Calculated properties

We ran HISS+SOC on Be3Zn2SeTe4 [R3m] and found that its computed E_g (direct) is 2.154 eV. When potassium metaaluminate (KAlO₂) [#164] is calculated with DD-r2SCANH, the computed E_g (direct) is 8.014 eV. We ran DFT-PBEsol on cubic VFeSb (at 2.5 GPa) and found that its computed E_g (direct) is 1.001 eV. Experimentally, CaSe (NaCl structure, Fm-3m) has a smallest direct gap of 4.9 eV (2 K, at X). When calcium monoselenide (CaSe) [#160] is calculated with hybrid DFT (HSE06), the computed E_g (direct) is 3.755 eV. When ScInAl₂N₄ [#115] (at 7.5 GPa) is calculated with hybrid DFT (HSE06), the computed E_g (direct) is 3.471 eV. We ran GLLB-SC on ScTlGeF₆ [#149] and found that its computed E_g (direct) is 7.144 eV. We ran hybrid DFT (HSE06) on AgGaI₄ [#82] and found that its computed E_g (direct) is 3.446 eV. In the lab, unstrained AgAlS2 (I-42d) shows a band gap of 3.13 eV (single crystal, room-temperature gap). We ran DFT (r2SCAN) on chalcopyrite silver thioaluminate [#122] (+1% uniaxial strain along [001]) and found that its computed E_g (direct) is 2.508 eV. We ran r2SCAN50 on Sc₂AsPSe₆Te₂ [#1] and found that its computed E_g (direct) is 3.232 eV. We ran hybrid DFT (HSE06) on In₃BP₂As₂ [#38] and found that its computed E_g (direct) is 0.169 eV. When Ga₃VO₇ [#160] (+2% biaxial strain in the (11-20) plane, other dimensions held) is calculated with hybrid DFT (HSE06), the computed E_g (direct) is 4.953 eV. When LiMg₂GaS₄ [#121] is calculated with B3LYP, the computed E_g (direct) is 4.741 eV. When BaCu₂O₂ [#141] (+6.75% shear strain between [001] and [100]) is calculated with hybrid DFT (HSE06), the computed E_g (direct) is 2.526 eV. When ordered AlP₀.₅As₀.₅ [#115] is calculated with HSE12s, the computed E_g (direct) is 2.112 eV. We ran DFT-PBEsol on ThTlInF6 [P-6] (+3% biaxial strain in the (0001) plane) and found that its computed E_g (direct) is 2.564 eV. We ran DD-PBE0 on AsSe₂ [#12] and found that its computed E_g (direct) is 1.321 eV. We ran DD-r2SCANH on BaPtTeO₆ [#149] and found that its computed E_g (direct) is 4.952 eV. When FrGaS₂ [#15] is calculated with DD-PBE0, the computed E_g (direct) is 4.969 eV. When CsAuCl6 [R-3] is calculated with r2SCAN+D3(BJ)-ATM, the computed E_g (direct) is 1.411 eV. When LiAg₃I₄ [#121] (+3% biaxial strain in the (001) plane, other dimensions held) is calculated with GFN1-xTB (tight binding), the computed E_g (direct) is 2.853 eV. We ran hybrid DFT (HSE06) on Y₆WO₁₂ [#148] and found that its computed E_g (direct) is 4.777 eV. We ran LMBJ on CaSnSSe [#25] and found that its computed E_g (direct) is 0.428 eV. We ran DFT (r2SCAN) on TeAsBr [#156] (on the lattice of TeAsCl) and found that its computed E_g (direct) is 1.069 eV. We ran hybrid DFT (HSE06) on CsRhTe₂ [#166] and found that its computed E_g (direct) is 1.187 eV.